Computed values

Sn2CdPbS4 (Pm, #6) was studied in rVV10, where its CBM effective mass equals 0.19 mₑ.
The (110) face of Mo3TaTi2 (P4mm, #99) (6.7 Å thick) was studied in DFT (PBEsol), where its surface energy per unit area equals 2.57 J/m^2.
Within r2SCAN meta-GGA, L10 IrTa is found to have a cell volume per atom of 15.8 Å3/atom. When IrTa (Pmma) is measured, the volume is 15.47 Å³/atom (diffraction).
The (110) face of GaPdLa2 (P4/mmm, #123) (5.1 Å thick) was studied in HSE06 hybrid DFT, where its computed electronic band gap equals 0.00 eV.
Within r2SCAN meta-GGA, the neutral O self-interstitial in Ca6GeO8 (Fm-3m, #225) (30 atoms/cell) is found to have a maximum host-atom displacement of 0.220 angstrom.
Within OFR2, the (001) face of In3Au6Sb2 (P21/c, #14) (9.8 Å thick) (remark: doubtful: it includes the strain energy of another functional's geometry) is found to have a surface energy per unit area of 0.42 J/m^2.
The (110) face of PtW4Ta5 (P4/mmm, #123) (9.1 Å thick) was studied in PET-OMat-S (machine-learned potential), where its surface energy per unit area equals 2.59 J/m^2.
Nb substituting for Zr (site 1 of 2) in ZrNiSi (Imm2) (1 in 8) was studied in DFT (PBEsol), where its ΔE_sub equals 0.64 eV.
Within QSGW, Ga3AlMg2O8 (R-3m, #166) is found to have a computed electronic band gap of 7.21 eV.
Within TASK, a two-dimensional crystal of ThNI (P4/nmm, #129) (layer number N = 1) is found to have a computed electronic band gap of 3.72 eV.
Ir replacing Ta in Ta2O5 (Cmmm, #65) (1 of 8 replaced) was studied in SCAN+rVV10, where its total spin moment m_s of the cell equals 2 μ_B.
Within r2SCAN+SOC, pyrite IrO2 is found to have a density of electronic states g(E) within roughly 0.4 eV on either side of the Fermi level of 0.585 states/eV per atom.